First-principles data

Calculations on Zn3Al2S6 [R3] with SCAN yield a calculated widest gap near the Fermi level of 3.125 eV and a calculated gap between filled and empty levels of 3.125 eV.

With HSE06@PBE, we obtain for AlCl3 [C2/m] a calculated band gap of 6.60 eV.

With GFN1-xTB (tight binding), we obtain for TiMoS4 [#187] (remark: doubtful: it relaxed to a cell whose proportions differ from the given one's by over 8%) a density of states within about 0.4 eV of the Fermi level of 0.377 states/eV per atom, a shear modulus (Hill average) of 18.26 GPa, a Young's modulus (Hill average) of 49.28 GPa, an elastic constant C11 of 138.7 GPa, an elastic constant C12 of 49.47 GPa and an elastic constant C13 of 15.44 GPa.

Calculations on a neutral Ta antisite on the W site in TaWC2 [#187] (32 atoms per supercell, pure elements as reference) with PET-MAD-S 1.6 (machine-learned potential) yield a formation energy of -1.39 eV.

Calculations on Ti2TaNbNi4Al8 [#42] with RPBE yield a formation energy of -0.30 eV per atom.

Calculations on a neutral vacant Zr site in rock salt ZrN (32-atom supercell, N-rich conditions) with LDA (remark: doubtful: it includes the strain energy of another functional's geometry) yield a formation energy of -0.26 eV.

Experimentally, bulk SbI3 (R-3) has a band gap of 2.1 eV (single crystal, 295 K, optical absorption). Calculations on a 2D sheet of rhombohedral SbI3 [#148] (1 layer thick) with r²SCAN+D3(BJ) yield a calculated band gap of 2.45 eV.

In experiments on SiO2 (phase not stated), the mean surface energy is 0.307 J/m² (silica). With SevenNet-0 (machine-learned potential), we obtain for SiO2(110) [#82] (thickness t = 18.8 Å) a surface energy of 1.56 J/m².

With PBEsol, we obtain for the neutral Si self-interstitial in Ge2Si5 [#44] (28-atom supercell, Si-rich conditions) a formation energy of 3.17 eV.

Calculations on AgPt [#123] with LDA (remark: doubtful: it includes the strain energy of another functional's geometry) yield an energy of mixing from Ag and Pt in the Fm-3m structure of 57.28 meV/atom.

With PBE0@PBE, we obtain for the (100) surface of Ga2AlNP2 [Imm2] (3.6 Å film) an ionization potential of 6.16 eV.

With PBE+D3(BJ), we obtain for a sheet of Ga2TeSe [P3m1] (4 layers) an ionization potential of 4.72 eV.

With PBE, we obtain for Li2CuGe [#216] a volume of 13.2 Å³ per atom.

With PBEsol, we obtain for a neutral Pt antisite on the Mo site in MoPt2Si3 [#26] (24 atoms per supercell, pure elements as reference) a formation energy of 1.11 eV.

With HSE06@PBE, we obtain for the (001) surface of orthorhombic ZnSb [Pbca] (8.1 Å film) an electron affinity of 3.93 eV.

With r²SCAN, we obtain for HfNF(110) [#216] (thickness t = 16.3 Å) a surface energy of 1.20 J/m².

Calculations on In3PAsSb(010) [#8] (thickness t = 8.7 Å) with PBEsol yield an ionization potential of 4.90 eV.

With PBE, we obtain for a vanadium-for-Mo substitution (site 2 of 2) in MoSiC2 [#156] (1/8 substitution) a lattice constant a of 3.114 Å, a lattice constant c of 10.98 Å, a mean distance from the doped site to its 4 nearest neighbours of 1.984 Å and a change in volume per atom of -0.742 %.

With HSE06@PBE, we obtain for Cd2ZnS2Se(100) [#119] (thickness t = 8.1 Å) a calculated band gap of 2.39 eV.

With PBEsol, we obtain for a Se-for-N substitution in Zr2N [#136] (1/8 substitution) a substitution energy of 3.07 eV.

Calculations on α-MgH2(001) (thickness t = 9.0 Å) with r²SCAN yield a distance between the film's outermost nuclei of 7.700 Å and a shortest distance between two atoms of 1.825 Å.

With PBEsol, we obtain for a (11-20) film of Bi (about 12 Å thick) (remark: doubtful) a density of states within about 0.2 eV of the Fermi level of 0.134 states/eV per atom.

Calculations on a vanadium-for-Zr substitution in Zr3O [#182] (1/18 substitution) with PBE (remark: doubtful: it includes the strain energy of another functional's geometry) yield a substitution energy of 1.19 eV.

Calculations on the (0001) surface of α-quartz BeF2 [P3121] (8.7 Å film) with PW91 yield an electron affinity of 2.49 eV.

Calculations on ZnCdTe2(110) [#122] (thickness t = 8.9 Å) with PBE0@PBE yield a calculated band gap of 3.08 eV.

With PBE+D3(BJ), we obtain for a 2D sheet of 1T-PtSe2 (1 layer thick) a cleavage energy of 0.66 J/m².

Experiment gives WS2 (R3m) an ionisation energy of 5.74 eV (film, 1 layer). Calculations on a 2D sheet of tungstenite (WS2) [#194] (3 ML) with rev-vdW-DF2 yield an ionization potential of 5.43 eV.

Calculations on the (001) surface of GaHg [P213] (11.4 Å film) with PBE yield a surface energy of 0.05 J/m².

With HSE06@PBE, we obtain for BiSbSeTe2 [#160] a calculated band gap of 0.45 eV.

Calculations on zinc blende AlP(110) (thickness t = 3.9 Å) with LDA yield an electron affinity of 4.01 eV.

Calculations on CdHgZnTe3(010) [#44] (thickness t = 6.7 Å) with PBEsol yield a mean distance to the nearest neighbour of 2.690 Å, a distance between the film's outermost nuclei of 4.944 Å and a shortest distance between two atoms of 2.587 Å.

Calculations on the (111) surface of Mg3Tm [Pm-3m] (5.4 Å film) with PBEsol yield a net magnetic moment of 0.31 μB per atom.